Calculated properties

Q: What does DFT (r2SCAN) give for Ba3SrRh2O9 [P-3m1] (at 3 GPa)?
A: The net spin moment is 0.27 μ_B/atom.

Q: What does evGW0@r²SCAN give for C7H3ClN2O2 [P-1] (at 4.5 GPa)?
A: The calculated bandgap energy is 5.29 eV.

Q: What does optB88-vdW give for ZrPtS₄ [P2/m] (uniaxial strain ∥ [001]: -0.5%)?
A: The mh* (harmonic average over directions) is 0.639 mₑ.

Task: estimate the DFT (r2SCAN) result for TaNbIr [Fmmm].
Answer: mean atomic volume 17.4 Å³ per atom

Q: What does PET-OMat-S+D3(BJ) (machine-learned potential) give for Al3Se2S [P3m1]?
A: The mean atomic volume is 23.4 Å³ per atom.

In experiments on unstrained Mn4N (Pm-3m), the volume is 11.57 Å³/atom (diffraction).
Task: estimate the MACE-MPA-0 (machine-learned potential) result for tetramanganese nitride (Mn₄N) [Pm3̄m] (uniaxial strain ∥ [111]: -0.8%).
Answer: mean atomic volume 10.4 Å³ per atom

Task: estimate the DFT (PBEsol) result for Sc₃CoGa₃Ge₂ [P6̄2m].
Answer: mean atomic volume 16.3 Å³ per atom

Task: estimate the MACE-MPA-0 (machine-learned potential) result for FePbGe [Ima2].
Answer: E_f 0.27 eV atom⁻¹

Q: What does MN15 give for NaCaLuH₆ [P6̄] ((112̄0) biaxial strain, ε∥ = +1.6%, ε⊥ = 0)?
A: The calculated bandgap energy is 5.90 eV.

Task: estimate the DFT-LDA result for ordered CdPbSe₁.₅Te₀.₅ [P3m1] (remark: doubtful: it includes the strain energy of another functional's geometry).
Answer: E_f -0.32 eV atom⁻¹

Task: estimate the SOGGA11 result for YSc2AlN4 [Cm].
Answer: mean atomic volume 11.5 Å³ per atom

Task: estimate the HSE06+D3(BJ) result for GaAl₂B₅N₈ [P3m1].
Answer: mean atomic volume 10.6 Å³ per atom

Q: What does hybrid DFT (HSE06) give for BeAg₂SiTeSe₃ [P1]?
A: The calculated bandgap energy is 2.18 eV.

Task: estimate the M06-2X result for Zr₂PtS₆ [P3̄1m] (under biaxial strain of +2% in the (0001) plane).
Answer: photon energy at which the absorption coefficient reaches 10 μm⁻¹ 4.587 eV, reflectance R at λ = 589 nm 20.11 %, index of refraction at 589 nm 2.626, imaginary part of the refractive index at 589 nm 0.000, index of refraction at 193 nm 2.327 and imaginary part of the refractive index at 193 nm 1.409

Task: estimate the DFT (PBEsol) result for InGa₅P₂Sb₄ [P3m1] (cell parameters taken from InGa₅P₂As₄).
Answer: electronic DOS in a window of about ±0.4 eV centered on the Fermi energy 0.111 states/eV per atom

Q: What does DFT (PBEsol) give for Ag₂CdGeS₃Se [Cm]?
A: The compression modulus is 62 GPa.